First-principles data

[vdW-DF-C09] Ge3N2 (R3m): atomic volume = 13.7 Å³ per atom
[optB88-vdW] CaF2-type Ga2Pt: atomic volume = 18.1 Å³ per atom; vs experimental value: volume 17.21 Å³/atom (diffraction)
[PBE] TaGaCGe (P3m1), under biaxial strain of -2% in the (0001) plane: atomic volume = 17.0 Å³ per atom
[PBE+D3(BJ)] In4Te2SeS (P3m1), -1% uniaxial strain along [11-20]: atomic volume = 31.0 Å³ per atom
[optB88-vdW] HgCdS2 (P3m1): atomic volume = 26.8 Å³ per atom
[PET-OMAD-S (machine-learned potential)] CdMgF4 (Cmmm), under biaxial strain of -3% in the (010) plane: atomic volume = 12.5 Å³ per atom
[rigid-ion Morse (force field)] ZnMgO2 (Cm), ordering with Cm symmetry, 56% of pairs unlike: atomic volume = 11.8 Å³ per atom
[PET-MAD-S 1.6 (machine-learned potential)] Sn3AlBa4 (Pmm2), under biaxial strain of +1.2% in the (001) plane: atomic volume = 39.8 Å³ per atom
[GFN1-xTB (tight binding)] SiSn (P3m1), under biaxial strain of +1% in the (11-20) plane: atomic volume = 27.5 Å³ per atom
[LDA] ferroelectric lithium niobate, under biaxial strain of -3% in the (0001) plane: atomic volume = 9.8 Å³ per atom; vs experimental value: unstrained LiNbO3 (R3c): volume 10.62 Å³/atom (293 K, diffraction)
[PBE] Ti2Nb3CrN6 (Cm): atomic volume = 10.1 Å³ per atom
[PBEsol] wurtzite CuCl (P63mc): atomic volume = 18.6 Å³ per atom; vs experimental value: volume 21.25 Å³/atom (diffraction)